formula	symmetry	case	functional	remark	result	experiment
W2HfS3Se3	-	nanosheet	vdW-DF	doubtful	ionization potential (IP) 5.8 eV	-
In5PAs2Sb2	R3m	at 2 GPa	PBE	-	mean atomic volume 30 A^3/atom	-
wurtzite GaN	P63mc	-	MS2	-	mean atomic volume 12 A^3/atom	volume = 11.52 Å³/atom (diffraction)
Cs2AuAlI6	P4/mmm	-	PET-OMAD-S (machine-learned potential)	-	softest optical mode frequency at q = 0 (negative if unstable) -113.2 cm⁻¹	-
rock-salt TaN	-	-	PBE	without LO-TO splitting	highest-frequency Γ mode without LO–TO splitting 393 cm⁻¹	-
Sc5InN6	C2/m, No. 12	-	PBEsol	-	mean atomic volume 11 A^3/atom	-
Zn3SSeTe	P3m1, No. 156	-	PBE	-	softest optical mode frequency at q = 0 (negative if unstable) 39.21 cm⁻¹	-
NbWS4	-	sheet	PBE	-	average DOS within approximately ±0.2 eV of the Fermi level 0.444 states/eV per atom	-
Sn4Ge3Si5	Cm, No. 8	+2% (010) biaxial strain	LDA	-	average DOS within approximately ±0.4 eV of the Fermi level 0.075 states/eV per atom; elastic strain energy 8.183 meV per atom; average in-plane stress (tensile positive) 2.430 GPa	-
Si2N2O	Cmc21, No. 36	-3% biaxial strain parallel to (001), zero out-of-plane strain	PBEsol	-	computed minimum direct band gap 5.455 eV	-
Hg5S2Se2Te	I-4m2, No. 119	-	PBEsol	-	mean atomic volume 29 A^3/atom	-
B6N5P	P-6m2	-	PBE+D3	doubtful: it includes the strain energy of another functional's geometry	heat of formation -0.5 eV/atom	-
SnBi2Te4	-	nanosheet, in the GeBi2Te4 lattice	HSE06@PBE	-	ionization potential (IP) 4.8 eV	-
InSb3Se4Te2	-	sheet	PBEsol	doubtful	electron affinity (EA) 4.9 eV	-
TaMoS2Se2	-	nanosheet	PBEsol	doubtful	WF 5.6 eV	-
LaYCu2O4	C2/m, No. 12	-	SevenNet-0 (machine-learned potential)	without LO-TO splitting	highest-frequency Γ mode without LO–TO splitting 677 cm⁻¹	-